AsNbO4 [Pnna, No. 52]; MACE-MPA-0 (machine-learned potential); highest zone-center phonon frequency of the computed cell: 881.1 1/cm
ordered GeS0.25Se0.5Te0.25 [Pm, No. 6], -2% axial strain in the [010] direction; PBE0@PBE; calculated E_g (direct): 1.901 eV
ordered Ta0.5Nb0.5P [Imm2, No. 44]; rSCAN (remark: doubtful: it includes the strain energy of another functional's geometry); heat of formation: -1.08 eV/atom
tetragonal silver gallium disulfide; DFT-PBEsol; K_0: 73 GPa; vs measured: bulk modulus 67 GPa (chalcopyrite)
Hf3N6Ti2Zr [Pm, No. 6], (001)-plane biaxial strain: -1.5%; DFT-PBE; DOS within ~0.4 eV of E_F: 0.361 states/eV per atom; elastic strain energy: 7.505 meV/atom; mean in-plane stress (negative in compression): -7.218 GPa
C [Fd-3m], at 2 GPa; DFT (r2SCAN); electron effective mass: 0.38 m_e; vs measured: C (diamond, Fd-3m) at ambient pressure: electron mass 0.386 m_e (single crystal, conductivity, time-resolved cyclotron resonance)
scandium orthoaluminate [Cm, No. 8], (100)-plane biaxial strain: +2%; DFT-PBE; elastic strain energy: 5.597 meV/atom; mean in-plane stress (negative in compression): 4.016 GPa
Au2ZnSiSe4 [I-4]; r2SCAN+D3(BJ) (remark: doubtful: it includes the strain energy of another functional's geometry); heat of formation: -0.28 eV/atom
body-centered tetragonal indium metal; SevenNet-l3i5 (machine-learned potential); volume per atom: 27.7 Å³ per atom; vs measured: volume 26.14 Å³/atom (diffraction)
GeNiSi [F-43m, No. 216], (001) plane strained biaxially by +2%, remaining dimensions unchanged; PET-MAD-S 1.6 (machine-learned potential); elastic strain energy: 9.605 meV/atom; mean in-plane stress (negative in compression): 5.230 GPa
Cu2Mn2AsSb [P4mm]; DFT (LDA) (remark: not the ground state); calculated bandgap: 0.00 eV
ordered Si0.75Sn0.25 [Fm-3m, No. 225]; DFT-PBEsol; volume per atom: 17.5 Å³ per atom